DFT results

Task: estimate the GW (G₀W₀@r²SCAN) result for CuBC4N4 (space group P-43m) (-1.6% biaxial strain in the (001) plane).
Answer: calculated minimum direct band gap 5.267 eV

Q: What does HSE06 hybrid DFT give for NaGaSTe (space group Cc) (on the lattice of AgGaSTe)?
A: The minimum optical phonon frequency ω$_{min}$ at the Γ point (imaginary modes negative) is 31.06 cm⁻¹.

Q: What does GGA-PBEsol give for Ba2IrCu (space group R3m) (at 2 GPa) (remark: doubtful)?
A: The ⟨v$_{F}$⟩ is 2.752 10⁵ m/s.

Task: estimate the HSE06 hybrid DFT result for RhPt$_{2}$Zn (space group Cmmm) (-1.5% biaxial strain in the (001) plane).
Answer: minimum optical phonon frequency ω$_{min}$ at the Γ point (imaginary modes negative) 77.18 cm⁻¹

Q: What does r²SCAN+rVV10 give for NbSnPt$_{2}$Se$_{8}$ (space group P2/m)?
A: The minimum optical phonon frequency ω$_{min}$ at the Γ point (imaginary modes negative) is -92.92 cm⁻¹.

Q: What does HSE06 hybrid DFT give for Na$_{2}$LiRhH$_{6}$ (space group P$\bar{3}$m1) (+1.6% biaxial strain in the (0001) plane, other dimensions held)?
A: The calculated minimum direct band gap is 4.314 eV, the E$_{strain}$ is 1.100 meV per atom and the ⟨σ$_{∥}$⟩ (tension positive) is 0.911 GPa.

Task: estimate the r2SCAN meta-GGA result for Ba2RuAlO6 (space group Fm-3m) (+3% shear strain between [110] and [001]) (remark: not the ground state).
Answer: total magnetic moment per atom 0.3 Bohr magnetons per atom

Task: estimate the r²SCAN+D3(BJ) result for titanium(I) fluoride (space group R$\bar{3}$m) (+2% biaxial strain in the (0001) plane).
Answer: out-of-plane strain normal to (0001) -1.605 %

Task: estimate the rVV10 result for As$_{3}$PTe$_{6}$ (space group Pm).
Answer: cell volume per atom 30 Å³/atom

Q: What does HSE06 hybrid DFT give for Au$_{2}$AgGa (space group I4/mmm) (on the lattice of Pt2AgGa) (remark: doubtful)?
A: The ⟨v$_{F}$⟩ is 15.22 10⁵ m/s.

Task: estimate the HSE06 hybrid DFT result for RbPtO$_{6}$Cl (space group P312) (-0.5% uniaxial strain along [0001]).
Answer: calculated minimum direct band gap 3.424 eV

Task: estimate the HSE06 hybrid DFT result for Cu2GeS3 (space group Imm2) (-0.75% uniaxial strain along [010]) (remark: doubtful).
Answer: calculated minimum direct band gap 0.750 eV
Experimentally, unstrained Cu2GeS3 (Cc) has a band gap of 1.59 eV (exciton photoluminescence).

Task: estimate the MACE-MPA-0 (machine-learned potential) result for In$_{4}$BAs$_{2}$PSb$_{2}$ (space group Cm) (-0.8% biaxial strain in the (001) plane).
Answer: E$_{strain}$ 0.785 meV per atom and ⟨σ$_{∥}$⟩ (tension positive) -0.567 GPa

Q: What does BEEF-vdW give for NiVF6 (space group R-3) (remark: not the ground state)?
A: The enthalpy of formation is -2.5 eV atom⁻¹.

Q: What does GGA-PBEsol give for InGa$_{2}$Al$_{2}$P$_{5}$ (space group Imm2)?
A: The enthalpy of formation is -0.4 eV atom⁻¹.

Q: What does WC give for Al5As4Sb (space group I-4) (-0.8% uniaxial strain along [001])?
A: The calculated minimum direct band gap is 1.682 eV.

Q: What does HISS give for ScCo$_{2}$Sn (space group Fm$\bar{3}$m) (at 20 GPa)?
A: The total magnetic moment per atom is 0.7 Bohr magnetons per atom.
When ScCo2Sn (Fm-3m) at ambient pressure is measured, the saturation moment per atom is 0.255 μB (at 4.2 or 5 K).

Task: estimate the SevenNet-l3i5 (machine-learned potential) result for Cu$_{2}$ZnGeTe$_{4}$ (space group I$\bar{4}$) (-2% uniaxial strain along [100]) (remark: without LO-TO splitting).
Answer: highest-frequency Γ mode without LO–TO splitting 210 cm⁻¹

Q: What does GGA-PBEsol give for Ba$_{3}$Sc$_{2}$Cu$_{2}$O$_{5}$S$_{2}$ (space group I4/mmm) (-2.25% uniaxial strain along [001])?
A: The E$_{strain}$ is 1.942 meV per atom and the applied uniaxial stress (σ > 0 for tension) is -1.711 GPa.

Task: estimate the WC result for InGa$_{3}$Al$_{2}$N$_{6}$ (space group P$\bar{4}$m2).
Answer: cell volume per atom 12 Å³/atom

Q: What does r2SCAN meta-GGA give for ZrPtCoAl (space group F$\bar{4}$3m) (remark: not the ground state; without LO-TO splitting)?
A: The highest-frequency Γ mode without LO–TO splitting is 266 cm⁻¹.

Q: What does rVV10 give for Ga$_{2}$BiSbSe$_{4}$Te$_{2}$ (space group Cm) (on the lattice of In2BiSbSe4Te2) (remark: without LO-TO splitting)?
A: The highest-frequency Γ mode without LO–TO splitting is 213 cm⁻¹.

Task: estimate the EAM (force field) result for AgCo$_{7}$ (space group P4/mmm).
Answer: minimum optical phonon frequency ω$_{min}$ at the Γ point (imaginary modes negative) 71.55 cm⁻¹

Q: What does SCAN+rVV10 give for SrScPt$_{2}$Ga$_{2}$ (space group P$\bar{3}$m1)?
A: The enthalpy of formation is -1.2 eV atom⁻¹.